Simulation summary

Lu₄Sb₃P (Pm-3m)
functional: PBE+D4
ΔE<sub>f</sub>: -1.11 eV atom⁻¹

SnSi<sub>2</sub>Ge<sub>3</sub> (P3m1, #156)
functional: SevenNet-l3i5 (machine-learned potential)
K<sub>0</sub>: 66 GPa

CSiO<sub>4</sub> (I4<sub>1</sub>md, #109)
functional: mBJ
m<sub>e</sub>*: 0.49 m_e

Al<sub>3</sub>B<sub>5</sub>N<sub>8</sub> (Pmm2, #25)
functional: rev-vdW-DF2
m<sub>e</sub>*: 0.68 m_e

Zn<sub>2</sub>CdMg<sub>2</sub>O<sub>5</sub> (R3m, #160)
functional: SevenNet-0+D3(BJ) (machine-learned potential)
atomic volume: 12.9 Å3/atom

La2Pd3IrSi4 (P4mm), on the lattice of La2Pd3IrGe4
functional: DFT-PBE
average nearest-neighbor distance ⟨d<sub>NN</sub>⟩: 2.664 Å
average Si-site bond length (first coordination sphere): 2.539 Å

SnFe<sub>2</sub>BaO<sub>6</sub> (R3, #146)
functional: rigid-ion Morse (force field)
Voigt–Reuss–Hill shear modulus: 67.98 GPa
Hill-averaged Young's modulus: 176.8 GPa
elastic tensor component C<sub>11</sub>: 279.1 GPa
elastic tensor component C<sub>12</sub>: 116.7 GPa
elastic tensor component C<sub>13</sub>: 80.88 GPa
elastic tensor component C<sub>33</sub>: 227.9 GPa

In<sub>3</sub>Tl<sub>4</sub>Co<sub>3</sub> (Im-3m, #229)
functional: DFT-PBE
ΔE<sub>f</sub>: 0.23 eV atom⁻¹

stannite-type ZnCu<sub>2</sub>GeTe<sub>4</sub>, ε_[001] = +3%, uniaxial
functional: PET-OMat-S (machine-learned potential)
atomic volume: 28.3 Å3/atom

Ge2PBr, sheet
functional: DFT (LDA)
E<sub>vac</sub> − E<sub>VBM</sub>: 5.75 eV

SnSi<sub>4</sub>C<sub>3</sub>Ge<sub>2</sub> (R3m, #160), at 3 GPa
functional: GFN1-xTB (tight binding)
D(E) averaged from about 0.2 eV below to about 0.2 eV above E<sub>F</sub>: 0.130 states/eV per atom

Rh<sub>2</sub>CaO<sub>4</sub> (Fd-3m, #227), ε_[111] = +1.5%, uniaxial
functional: optB88-vdW
calculated E<sub>g</sub>^dir: 1.327 eV

Ga<sub>4</sub>SiO<sub>8</sub> (C2/m, #12)
functional: DFT-PBE
atomic volume: 11.0 Å3/atom

ordered Ge<sub>0.25</sub>Si<sub>0.75</sub>O<sub>2</sub> (Cmmm, #65), (010)-plane biaxial strain: -1.5%
functional: HSE06@PBE
calculated E<sub>g</sub>^dir: 5.928 eV

ZnFe<sub>3</sub>Si<sub>6</sub> (R-3m, #166)
functional: DFT-PBE
calculated k-mesh bandgap (can be wider than the actual bandgap, values under 0.1 eV given as 0): 0.00 eV

Pd<sub>3</sub>As<sub>2</sub>Se<sub>2</sub> (C2/m, #12), [010]–[001] shear strain: +3.6%
functional: DFT-PBEsol
average nearest-neighbor distance ⟨d<sub>NN</sub>⟩: 2.488 Å
distance from palladium to the closest atom in its first coordination shell: 2.465 Å
largest Pd–ligand distance in the first coordination shell: 3.182 Å

Mg<sub>6</sub>As<sub>3</sub>Bi (R-3m, #166), (0001)-plane biaxial strain: +0.75%
functional: DFT-PBEsol
atomic volume: 25.0 Å3/atom

cubic Laves phase Ir<sub>2</sub>Ca
functional: DFT-PBE
remark: doubtful: it includes the strain energy of another functional's geometry
ΔE<sub>f</sub>: -0.41 eV atom⁻¹

AgNa<sub>3</sub>S<sub>2</sub> (Ibam, #72)
functional: DFT-PBEsol
atomic volume: 22.8 Å3/atom
observed: volume = 23.06 Å³/atom (diffraction)

GaInSc<sub>2</sub>O<sub>6</sub> (R3, #146), (0001)-plane biaxial strain: +0.5%
functional: DFT (r2SCAN)
remark: doubtful
harmonic mean of the directional hole effective masses: 2.280 m_e

AlInGaN<sub>3</sub> (Imm2, #44)
functional: DFT-PBEsol
atomic volume: 10.2 Å3/atom

4H-Ag (P63/mmc)
functional: GFN1-xTB (tight binding)
atomic volume: 18.9 Å3/atom
observed: volume = 18.04 Å³/atom (diffraction)

LiAlH<sub>4</sub> (lithium aluminum hydride) (I4<sub>1</sub>/a, #88)
functional: PBE+D3(BJ)
remark: without LO-TO splitting
highest phonon wavenumber at q = 0 (without LO–TO splitting): 1748 cm-1
observed: LiAlH4 (P21/c): highest zone-centre phonon = 1837 cm⁻¹ (Raman)

BaK<sub>3</sub>Se<sub>2</sub>I (P4/mmm, #123)
functional: GW (G0W0 from PBE)
calculated E<sub>g</sub>^dir: 2.071 eV